[DFT-PBE] TiWCo6 [P-6m2]: density = 10.54 g/cm³, mean distance to the nearest neighbour = 2.476 Å, lattice constant a = 5.093 Å, lattice constant c = 4.103 Å, mean distance from the Ti site to its 12 nearest neighbours = 2.553 Å
[rVV10] Pb2SnTiS6 [Pm]: density of states within about 0.2 eV of the Fermi level = 0.106 states/eV per atom, energy relative to the Pmm2 structure = -3.73 meV/atom
[DFT-PBEsol] InCu7O4 [P2/m]: volume = 13.8 Å³ per atom
[SevenNet-0 (machine-learned potential)] In2TeS [R-3m]: lowest optical phonon at the zone centre (negative if imaginary) = -109.6 cm⁻¹
[r2SCAN+rVV10] LaYTa2S8 [Cm]: formation energy = -1.59 eV per atom
[DFT-PBE] ScAl3N4 [P-43m]: calculated band gap = 3.25 eV
[DFT-PBEsol] CsTiBr3 [P63/mmc]: lattice constant a = 7.700 Å, lattice constant c = 5.811 Å, density = 4.680 g/cm³, mean distance to the nearest neighbour = 2.842 Å [expt.: a = 7.64, c = 6.16 Å (hexagonal)]
[DFT-r2SCAN] PbGeSSe [R3m] (remark: doubtful: it includes the strain energy of another functional's geometry): formation energy = -0.39 eV per atom
[r2SCANh] Pb2Zn2Se2TeS [P3m1]: calculated smallest direct gap = 1.951 eV
[DFT-r2SCAN] SnGeSe2 [R-3m], -0.5% biaxial strain in the (0001) plane: volume = 24.5 Å³ per atom
[MACE-MPA-0 (machine-learned potential)] In4PAs2Sb [Pm], -2% uniaxial strain along [010]: volume = 30.1 Å³ per atom
[MACE-MPA-0+D3(BJ) (machine-learned potential)] InGaO3 [R32]: volume = 11.4 Å³ per atom [expt.: InGaO3 (P63/mmc): volume = 11.42 Å³/atom (diffraction)]
[DFT-PBE] Li2S [Fm-3m], on the lattice of Li2Se: mean distance to the nearest neighbour = 2.602 Å, mean distance from the S site to its 8 nearest neighbours = 2.602 Å
[PET-MAD-S 1.6 (machine-learned potential)] Hg2SeTe [P3m1]: volume = 32.7 Å³ per atom
[DFT-r2SCAN] YAlS3 [R-3c], P = 2.5 GPa: volume = 18.9 Å³ per atom
[optB88-vdW] Ge3Bi2Se3Te3 [C2/m]: volume = 30.0 Å³ per atom